Simulation summary

compound & space group & system & theory & remark & result & measured \\
\hline
layered perovskite VSr$_{2}$O$_{4}$(001) surface & - & film thickness 6.4 Å & DFT (PBE) & - & work function 1.83 eV & - \\
C15 HfZn2 & Fd-3m & Nb substituting for Hf, 1 in 8 & BLYP & doubtful & density of states within about 0.4 eV of the Fermi level 0.880 states/eV per atom & - \\
Al$_{3}$LuN$_{4}$ & P3m1 & Cd$_{\mathrm{Al}}$ (site 3 of 3), 16.7% Cd substitution & hybrid DFT (HSE06) & - & calculated gap between filled and empty levels 0.000 eV & - \\
post-perovskite IrCaO$_{3}$ & - & - & LDA (VWN) & - & magnetic moment 0.00 μB/atom & saturation moment per atom = 0.008 μB (polycrystal, 5 K, SQUID magnetometry) \\
Nb$_{2}$CN & Imm2 & Vac$_{\mathrm{N}}$[0], 32-site supercell & DFT (PBE) & - & density of states within about 0.4 eV of the Fermi level 0.490 states/eV per atom & - \\
SnSi$_{2}$Ge$_{3}$ & P3m1 & Vac$_{\mathrm{Ge}}$[0] (next to 4 Si), 24-site supercell & DFT (PBE) & - & density of states within about 0.4 eV of the Fermi level 0.237 states/eV per atom & - \\
MgSiN2 & R-3m & Au substituting for Mg, 1 in 7 & PBE+D3 & - & substitution energy 6.89 eV & - \\
TaPb$_{2}$ScO$_{6}$ & Pmm2 & Bi$_{\mathrm{Pb}}$, 1-in-8 replacement & DFT (PBE) & - & calculated widest gap near the Fermi level 2.361 eV; calculated gap between filled and empty levels 0.000 eV & - \\